Computed values

Al5As2Sb3 (space group R-3m) (-3% biaxial strain in the (11-20) plane) was studied in r²SCAN, where its N(E) within ~0.2 eV of E_F equals 0.379 states/eV per atom and its average in-plane stress (tensile positive) equals -4.073 GPa.

HfTaCd (space group P4/nmm) was studied in HSE06, where its N(E) within ~0.2 eV of E_F equals 0.443 states/eV per atom.

Within HSE06, epsilon-Fe3N is found to have a N(E) within ~0.2 eV of E_F of 0.293 states/eV per atom, a spin polarization near the Fermi level of -43.01 % and a highest spin moment of any atom of 3.271 Bohr magnetons. Measurements on Fe3N (P6322) find an ordered moment of 2.2 μB (powder, for Fe, 4.2 K, time-of-flight neutron diffraction).

Nb4Se3S (space group P-6m2) (at 5 GPa) was studied in GGA-PBEsol (remark: doubtful: the average over energy may be far from the value at the Fermi level itself, and can even change the other way), where its N(E) within ~0.2 eV of E_F equals 0.513 states/eV per atom.

Within mBEEF, Sc3Ag2 (space group P-3m1) is found to have a N(E) within ~0.2 eV of E_F of 0.952 states/eV per atom.

TaSe2 (space group R-3m) (uniaxial strain ∥ [11-20]: -2.25%) was studied in rev-vdW-DF2, where its N(E) within ~0.2 eV of E_F equals 0.545 states/eV per atom and its mean Fermi velocity ⟨v_F⟩ equals 5.017 10⁵ m/s.

C11b Cr2Al (space group I4/mmm) (+0.8% biaxial strain in the (110) plane) was studied in GGA-PBEsol, where its N(E) within ~0.2 eV of E_F equals 0.863 states/eV per atom, its mean Fermi velocity ⟨v_F⟩ equals 2.704 10⁵ m/s, its E(ε) − E(0) equals 1.896 meV/atom and its average in-plane stress (tensile positive) equals 3.059 GPa.

TiV2Ga3 (space group Cmmm) (-2.4% uniaxial strain along [010]) was studied in HSE06, where its N(E) within ~0.2 eV of E_F equals 0.307 states/eV per atom, its E(ε) − E(0) equals 3.154 meV/atom and its uniaxial stress (tension positive) equals -2.882 GPa.

ordered Ge0.5Si2.5C (space group Pmm2) (uniaxial strain ∥ [100]: +1.2%) was studied in r²SCAN (remark: doubtful: the average over energy may be far from the value at the Fermi level itself, and can even change the other way), where its N(E) within ~0.2 eV of E_F equals 0.035 states/eV per atom.

Within r²SCAN, Mg2Pb3 (space group R-3m) is found to have a N(E) within ~0.2 eV of E_F of 0.475 states/eV per atom.

C49-TiSi2 (-1% (100) biaxial strain) was studied in r²SCAN, where its N(E) within ~0.2 eV of E_F equals 0.248 states/eV per atom, its E(ε) − E(0) equals 2.364 meV/atom and its average in-plane stress (tensile positive) equals -2.761 GPa.

Within GGA-PBEsol, Zr2Fe2Sn (space group Cmmm) is found to have a N(E) within ~0.2 eV of E_F of 0.952 states/eV per atom, a spin polarization near the Fermi level of -2.76 %, a VRH shear modulus G of 48.67 GPa, a modulus of elasticity (Hill average) of 129.8 GPa, a highest spin moment of any atom of 0.934 Bohr magnetons and a Hill-averaged Poisson ratio of 0.333.

IrIn6 (space group P4/mmm) (at 4 gigapascals) was studied in TM (remark: doubtful), where its N(E) within ~0.2 eV of E_F equals 0.443 states/eV per atom.

Within GGA-PBEsol, ordered BaHf0.5Ti0.5RhSb2 (space group C222) is found to have a N(E) within ~0.2 eV of E_F of 0.490 states/eV per atom, a VRH shear modulus G of 10.23 GPa, a modulus of elasticity (Hill average) of 29.11 GPa, a Hill-averaged Poisson ratio of 0.423, a longitudinal acoustic velocity (polycrystalline average) of 3.144 km s⁻¹ and a shear sound speed (polycrystalline) of 1.149 km s⁻¹.

Within r²SCAN-L, Ir2ZnGe (space group P4/mmm) is found to have a N(E) within ~0.2 eV of E_F of 0.398 states/eV per atom.

Within r²SCAN+SOC, LiNaHgF6 (space group P312) is found to have a N(E) within ~0.2 eV of E_F of 0.892 states/eV per atom.